First-principles data

At the r²SCAN level, CSZr2 (R3m, #160) shows a compression modulus of 173 GPa. In experiments on CSZr2 (MAX 211), the bulk modulus is 186 GPa (anvil cell compression).
According to r²SCAN, SrGdAu2Ge2 (P-3m1) has a compression modulus of 73 GPa.
According to GGA-PBE, Eu2MgPd2 (Immm, #71) has a compression modulus of 53 GPa.
At the r²SCAN level, B2 AuZn shows a compression modulus of 136 GPa. In experiments on AuZn (Pm-3m), the bulk modulus is 131.5 GPa (single crystal, from measured elastic constants).
At the r2SCAN+rVV10 level, CuNaO (P4/mmm, #123) shows a compression modulus of 71 GPa.
According to r²SCAN, MgAg3Au2 (R32) has a compression modulus of 109 GPa.
According to GGA-PBE, TaTi2 (P-3m1, #164) has a compression modulus of 135 GPa.
At the r²SCAN level, CsIO4 (I41/a, #88) shows a compression modulus of 19 GPa.
According to r²SCAN, AuCl2Cs (Pa-3, #205) has a compression modulus of 8 GPa.
At the r²SCAN level, NbPPd (Pnma, #62) shows a compression modulus of 194 GPa.
At the GGA-PBE level, ordered Zr0.5Ti0.5F3 (Fm-3m, #225) shows a compression modulus of 82 GPa.
According to r2SCAN+rVV10, AgBaF4 (I4/mcm, #140) has a compression modulus of 58 GPa.
According to r2SCAN+rVV10, Hg3S4Tl2 (C2, #5) has a compression modulus of 10 GPa.
According to r²SCAN, CoZr2 (I4/mcm, #140) has a compression modulus of 109 GPa. Experimentally, CoZr2 (I4/mcm) has a bulk modulus of 100 GPa (tetragonal CuAl2-type, 303 K, high-pressure synchrotron XRD).
According to r2SCAN+rVV10, BaHgSe4Tl2 (I222, #23) has a compression modulus of 39 GPa.
At the r²SCAN level, Pt2W (Immm, #71) shows a compression modulus of 316 GPa.